Computed values

* cubic CuPdSnZr (F-43m): PET-MAD-S 1.6 (machine-learned potential) volume 17.2 Å³ per atom
* orthorhombic F5KNaORbTi (Imm2): GGA-PBEsol volume 14.8 Å³ per atom
* monoclinic As2BaO8Pt (C2/m): r²SCAN volume 14.5 Å³ per atom
* orthorhombic NbSi2 (niobium disilicide) (Cmcm): HSEsol volume 14.6 Å³ per atom [experimental value: NbSi2 (P6222): volume = 14.60 Å³/atom (diffraction)]
* orthorhombic ordered MgTe0.2Se0.8 (Immm): MACE-MPA-0 (machine-learned potential) volume 22.0 Å³ per atom
* rhombohedral AuPd2Sr (R-3m): PET-OMAD-S (machine-learned potential) volume 22.2 Å³ per atom
* monoclinic AuCsF6Rb (Cm): HSE06 volume 19.1 Å³ per atom
* orthorhombic Al3As2Ga2N3 (Imm2): r²SCAN volume 14.8 Å³ per atom